Calculated properties

Formula, Symmetry, Case, Theory, Remark, Result, measured
monoclinic calcium gallate, -, Cu(Ga), "r²SCAN, against HSE06's band edges", -, donor ionization energy 3.87 eV; acceptor ionization energy 2.34 eV; depth of the defect's deepest level from the nearer band edge 2.34 eV, -
CdZnTe2, I-42d, interstitial O, r²SCAN+rVV10, -, O–host binding energy for a single guest atom 0.43 eV; volume change on inserting one O atom 12.1 Å³; change in total magnetic moment of the cell on adding one O atom 0.00 μB, -
orthorhombic K2MgTe2, Ibam, -, r²SCAN+rVV10, -, ΔEf -1.2 eV atom⁻¹, -
ZnAl2Se4, I-4, -, r²SCAN+rVV10, -, calculated energy gap 2.9 eV, "band gap = 3.52 eV (13 K, optical energy gap)"
orthorhombic Ba2Ag2Sn, Immm, -, r2SCAN, -, calculated energy gap 0.0 eV, -
orthorhombic Y2Ni2Ga, Immm, -, r2SCAN, -, bulk modulus B0 99 GPa, -
PrY3Bi8Ta4O28, P2/m, -, r2SCAN, 4f levels left out, calculated energy gap 2.8 eV, -
chalcopyrite copper gallium disulfide(111), -, -, r²SCAN+rVV10, may be polar, E_surf 0.9 J m-2, -